Calculated properties

- Ga2Al5As5Sb2 in #160: PBEsol (remark: without LO-TO splitting) highest zone-center phonon 369 cm-1
- CdZn2Te3 in #119: PBE (remark: without LO-TO splitting) highest zone-center phonon 175 cm-1
- LuSc3Ga2Al2O12 in #146: PBE (remark: without LO-TO splitting) highest zone-center phonon 682 cm-1
- In4As3P in #215, (001) in-plane biaxial strain of +2.4%: PBE (remark: doubtful: differences from other cells or methods may come from unequal k-meshes, smearings or other settings; without LO-TO splitting) highest zone-center phonon 271 cm-1
- TlInAsBr in #69: PET-OMat-S (machine-learned potential) (remark: without LO-TO splitting) highest zone-center phonon 205 cm-1
- NaLaZr2O6 in #44, (001) in-plane biaxial strain of +3.6%, no out-of-plane cell relaxation: SevenNet-0 (machine-learned potential) (remark: without LO-TO splitting) highest zone-center phonon 687 cm-1
- Mg3Sb2P4 in #215, (001) in-plane biaxial strain of +3.6%: PBE (remark: without LO-TO splitting) highest zone-center phonon 330 cm-1
- BaAlSi in P-6m2: PET-OMAD-S (machine-learned potential) (remark: without LO-TO splitting) highest zone-center phonon 404 cm-1
- KCdSb in P4/nmm, -2% biaxial strain in the (001) plane: r2SCAN (remark: without LO-TO splitting) highest zone-center phonon 153 cm-1
- AlB2-type BaGa2 in P6/mmm: PBEsol (remark: without LO-TO splitting) highest zone-center phonon 200 cm-1
- cubic cesium silver indium chloride, 1 GPa: PBE (remark: without LO-TO splitting) highest zone-center phonon 269 cm-1 [expt.: Cs2AgInCl6 (Fm-3m) at ambient pressure: highest zone-centre phonon = 298 cm⁻¹ (powder, Raman spectroscopy)]
- CdZn3O4 in #156: PBEsol (remark: without LO-TO splitting) highest zone-center phonon 564 cm-1
- Cr3PO7 in #160: MACE-MPA-0 (machine-learned potential) (remark: without LO-TO splitting) highest zone-center phonon 1032 cm-1
- Al4As3Sb in #8: GFN1-xTB (tight binding) (remark: without LO-TO splitting) highest zone-center phonon 393 cm-1
- Sr2Ag2AsSb in #187: PET-MAD-S 1.6 (machine-learned potential) (remark: without LO-TO splitting) highest zone-center phonon 177 cm-1
- Al4NPAs2 in #8: PBEsol (remark: without LO-TO splitting) highest zone-center phonon 594 cm-1
- zinc-blende indium arsenide, (001) in-plane biaxial strain of -1%: SevenNet-l3i5+D3(BJ) (machine-learned potential) (remark: without LO-TO splitting) highest zone-center phonon 204 cm-1 [expt.: unstrained InAs (zinc blende, F-43m): highest zone-centre phonon = 217.3 cm⁻¹ (300 K, Raman)]
- CoNiSn2 in #58: PET-OMat-S (machine-learned potential) (remark: without LO-TO splitting) highest zone-center phonon 241 cm-1
- rock-salt TaC in Fm-3m: r2SCAN (remark: without LO-TO splitting) highest zone-center phonon 534 cm-1
- Si in C2/m, +0.8% biaxial strain in the (001) plane: PBE (remark: without LO-TO splitting) highest zone-center phonon 522 cm-1 [expt.: unstrained Si (Fd-3m): highest zone-centre phonon = 520 cm⁻¹ (Raman scattering)]
- KCuNbN2 in #115: PET-OMat-S (machine-learned potential) (remark: without LO-TO splitting) highest zone-center phonon 437 cm-1
- HfTiB2 in R-3m: PBE (remark: without LO-TO splitting) highest zone-center phonon 510 cm-1
- TiSiO4 in I41md: SevenNet-l3i5 (machine-learned potential) (remark: without LO-TO splitting) highest zone-center phonon 841 cm-1
- Ba2ZrSnO6 in #123, (110) in-plane biaxial strain of -1.2%: PBEsol (remark: without LO-TO splitting) highest zone-center phonon 769 cm-1